Calculated properties

We ran PBE0 on In$_{2}$AlSbAs$_{2}$ (P3m1, No. 156) (-1.6% (0001) biaxial strain) and found that its theoretical band gap is 0.00 eV. In the lab, NaBiO3 (R-3) shows a band gap of 2.62 eV. When sodium metabismuthate (R3c, No. 161) is calculated with HSE06, the theoretical band gap is 1.38 eV. When Si3N4 (Fd-3m) is measured, the band gap is 4.85 eV (powder, soft X-ray emission and absorption). When cubic trisilicon tetranitride is calculated with r2SCANh, the theoretical band gap is 4.77 eV. When chalcopyrite beryllium silicon nitride (-0.8% axial strain in the [001] direction) is calculated with PBEsol, the theoretical band gap is 3.32 eV. We ran PBE on rhombohedral potassium hexafluoroarsenate(V) (R-3, No. 148) and found that its theoretical band gap is 4.84 eV. When MgCd$_{2}$ZnS$_{4}$ (Cm, No. 8) is calculated with PBE0, the theoretical band gap is 3.51 eV. In experiments on RbLaS2 (R-3m), the band gap is 3.84 eV (doped, band edge in photoluminescence excitation). When RbLaS2 (R-3m) (+2.4% biaxial strain in the (10-10) plane, other dimensions held) is calculated with r2SCAN, the theoretical band gap is 3.02 eV. When TaNbRu$_{2}$Co$_{2}$ (Imm2, No. 44) (-1% axial strain in the [010] direction) is calculated with r2SCAN, the theoretical band gap is 0.00 eV. In experiments on AlN (P63mc), the band gap is 6.1 eV (direct). When wurtzite AlN (P63mc) is calculated with PBE, the theoretical band gap is 4.18 eV. When Li$_{2}$TaSbO$_{6}$ (P4/m, No. 83) (pressure: 6 GPa) is calculated with HSE06@PBE, the theoretical band gap is 3.60 eV. When a nanosheet of Sb$_{4}$S$_{3}$SeTe$_{2}$ (uniaxial ε = +4% along the shortest lattice translation) is calculated with HSE06, the theoretical band gap is 0.93 eV. In experiments on unstrained GaSb (cubic, F-43m), the band gap is 0.72 eV (300 K). We ran revPBE on zinc blende gallium(III) antimonide (+0.75% axial strain in the [110] direction) and found that its theoretical band gap is 0.00 eV. We ran LDA on a nanosheet of Ga$_{4}$Te$_{2}$SeS (uniaxial ε = +2% along the shortest lattice translation) and found that its theoretical band gap is 1.36 eV. When tetragonal lead(II) titanate (P4mm, No. 99) is calculated with B3LYP, the theoretical band gap is 3.59 eV. We ran PBE on ZrWO5 (Pmm2) (at 20 GPa) and found that its theoretical band gap is 0.69 eV. In experiments on LiNbO3 (R3c), the optical gap is 3.95 eV (taking the gap as indirect, at an unstated temperature, by optical absorption, on a near-stoichiometric single crystal). When paraelectric lithium metaniobate (R-3c, No. 167) (pressure: 9 GPa) is calculated with PBEsol, the theoretical band gap is 2.68 eV.